{"formula": "layered perovskite Sr2RuO4", "sg": "I4/mmm, No. 139", "case": "biaxially strained by +1% in the (100) plane", "xc": "PBE", "remark": "doubtful", "magnetic moment [μB per atom]": 0.03}
{"formula": "FeCoNi2", "sg": "Pmm2, No. 25", "case": "uniaxially strained by -0.5% along [001]", "xc": "r²SCAN", "magnetic moment [μB per atom]": 1.51}
{"formula": "NiAu", "sg": "R-3m", "xc": "revPBE", "magnetic moment [μB per atom]": 0.22}
{"formula": "Li3V6O16", "sg": "Pm, No. 6", "xc": "PBE+U", "magnetic moment [μB per atom]": 0.04}
{"formula": "BaCo2As2", "sg": "I4/mmm, No. 139", "case": "biaxially strained by +3% in the (001) plane", "xc": "PBE", "magnetic moment [μB per atom]": 0.20}
{"formula": "L10-ordered FePt", "case": "biaxially strained by -0.5% in the (001) plane", "expt.": "unstrained FePt (P4/mmm): net moment 1.7 μB/atom", "xc": "LDA", "magnetic moment [μB per atom]": 1.50}
{"formula": "RuFe5Pt2", "sg": "Cmmm, No. 65", "xc": "r²SCAN", "magnetic moment [μB per atom]": 2.10}
{"formula": "Ba2PVO6", "sg": "P4/mmm, No. 123", "xc": "HSE06", "magnetic moment [μB per atom]": 0.20}
{"formula": "LiNiO2", "sg": "C2/m, No. 12", "case": "+4.5% biaxial strain parallel to (100), zero out-of-plane strain", "xc": "PBE", "magnetic moment [μB per atom]": 0.25}
{"formula": "MnPd", "sg": "C2/m, No. 12", "case": "at 6 GPa", "xc": "PBEsol", "magnetic moment [μB per atom]": 0.00}
{"formula": "VHfZrNbO8", "sg": "I-4, No. 82", "case": "at 1.5 GPa", "xc": "PBEsol", "magnetic moment [μB per atom]": 0.17}
{"formula": "CoNiCuAl3", "sg": "P4mm, No. 99", "xc": "PBEsol", "magnetic moment [μB per atom]": 0.06}
{"formula": "TaVSe5", "sg": "I4mm, No. 107", "case": "at 1.5 GPa", "xc": "PBE", "magnetic moment [μB per atom]": 0.05}
{"formula": "TiCoPt2Al2", "sg": "Amm2, No. 38", "xc": "r²SCAN", "magnetic moment [μB per atom]": 0.17}
{"formula": "FeCoNi", "sg": "Imm2, No. 44", "case": "+3% biaxial strain parallel to (001), zero out-of-plane strain", "expt.": "unstrained Fe0.3333Co0.3333Ni0.3333 (alloy, Fm-3m): saturation moment per atom 1.7 μB (5 K, SQUID magnetometry)", "xc": "PBE", "magnetic moment [μB per atom]": 1.67}
{"formula": "Li4Co3OF8", "sg": "Cm, No. 8", "case": "biaxially strained by -1% in the (100) plane", "xc": "r²SCAN", "magnetic moment [μB per atom]": 0.56}
{"formula": "W2MoReS8", "sg": "P-6m2", "xc": "HSE03", "magnetic moment [μB per atom]": 0.08}
{"formula": "α-NaVO3", "xc": "PBE+U", "magnetic moment [μB per atom]": 0.00}
{"formula": "NiO", "sg": "R-3m, No. 166", "case": "ε = +2% along [11-20], all other strain components zero", "xc": "PBEsol", "magnetic moment [μB per atom]": 0.00}
{"formula": "MnFe3", "sg": "C2/m", "xc": "r²SCAN", "magnetic moment [μB per atom]": 0.00}
{"formula": "CrPCl", "sg": "P-6m2, No. 187", "case": "at 4 GPa", "xc": "r²SCAN+rVV10", "magnetic moment [μB per atom]": 0.87}
{"formula": "RuCoNi3Al5", "sg": "Amm2", "case": "+3% uniaxial strain along [010]", "xc": "PBEsol", "magnetic moment [μB per atom]": 0.06}
{"formula": "Sr2BiVO6", "sg": "P4/mmm, No. 123", "xc": "PBE+U", "remark": "not the ground state", "magnetic moment [μB per atom]": 0.10}
{"formula": "InCrO3", "sg": "R3c, No. 161", "xc": "PBE+U", "magnetic moment [μB per atom]": 0.60}